Computed values

cubic perovskite BaNbO3, (110)-plane biaxial strain: -2%; rMS-RPBEl; electronic density of states near the Fermi level (within about 0.2 eV) 0.247 states/eV per atom; strain-induced change in total energy 11.18 meV per atom; average in-plane normal stress (+ tensile, − compressive) -6.469 GPa
Ba2IrCuO6 (I4/m); r²SCAN (remark: doubtful); electronic density of states near the Fermi level (within about 0.2 eV) 0.404 states/eV per atom; highest spin moment of any atom 1.464 Bohr magnetons
NiF3 (nickel(III) fluoride) (Pm-3m), lattice parameters set to TiF3 values; PBEsol; electronic density of states near the Fermi level (within about 0.2 eV) 1.536 states/eV per atom; Fermi-surface average of vF 1.666 10⁵ m/s; spin polarisation near the Fermi level -77.16 %; highest spin moment of any atom 1.146 Bohr magnetons; Poisson's ratio (Voigt–Reuss–Hill average) 0.010; aggregate compressional wave velocity VP 4.942 km s⁻¹
Co3Si (P63/mmc), uniaxially strained by +3% along [1-100], zero transverse strain; r2SCAN+rVV10; electronic density of states near the Fermi level (within about 0.2 eV) 0.953 states/eV per atom; strain-induced change in total energy 12.94 meV per atom; uniaxial stress (+ tensile, − compressive) 13.21 GPa
W4Mo3 (R-3m); LDA; electronic density of states near the Fermi level (within about 0.2 eV) 0.530 states/eV per atom
RuCo4Al5 (Cmmm), -2.4% biaxial strain in the (001) plane; r²SCAN; electronic density of states near the Fermi level (within about 0.2 eV) 0.292 states/eV per atom; average in-plane normal stress (+ tensile, − compressive) -10.24 GPa
V3B4 (Immm), uniaxial strain ε = +1.5% along [001]; r2SCAN+rVV10; electronic density of states near the Fermi level (within about 0.2 eV) 0.390 states/eV per atom
LuCoGa5 (P4/mmm), uniaxial strain ε = +1.6% along [110]; OFR2; electronic density of states near the Fermi level (within about 0.2 eV) 0.279 states/eV per atom
TiMoN2 (R-3m); HSE06; electronic density of states near the Fermi level (within about 0.2 eV) 0.344 states/eV per atom; Fermi-surface average of vF 7.059 10⁵ m/s
Li2RuO3 (lithium ruthenate) (Immm); LAK; electronic density of states near the Fermi level (within about 0.2 eV) 0.208 states/eV per atom; spin polarisation near the Fermi level -99.93 %; highest spin moment of any atom 1.500 Bohr magnetons
Ta2W3Sn (Cmmm); PBEsol; electronic density of states near the Fermi level (within about 0.2 eV) 0.586 states/eV per atom
AlGaTe2 (P4/nmm), (001)-plane biaxial strain: -1.5%; v2-sregTM (remark: doubtful: the k-mesh, or the interpolation on it, may be too coarse); electronic density of states near the Fermi level (within about 0.2 eV) 0.449 states/eV per atom
La2AlSi2 (Immm), on the lattice of Sc2AlSi2; LDA (VWN); electronic density of states near the Fermi level (within about 0.2 eV) 0.531 states/eV per atom
CoPd (Pmma), under 20 GPa; r²SCAN; electronic density of states near the Fermi level (within about 0.2 eV) 0.750 states/eV per atom; Fermi-surface average of vF 3.613 10⁵ m/s; spin polarisation near the Fermi level -68.78 %; highest spin moment of any atom 2.133 Bohr magnetons; vs measured: Co0.5Pd0.5 (alloy, Fm-3m) at ambient pressure: ordered moment 1.97 μB (for Co, magnetic diffuse neutron scattering)
Ca4AgGeN2 (Amm2); HSE06; electronic density of states near the Fermi level (within about 0.2 eV) 0.085 states/eV per atom
Cu2SnS3 (dicopper tin trisulfide) (Immm); TASK; electronic density of states near the Fermi level (within about 0.2 eV) 0.507 states/eV per atom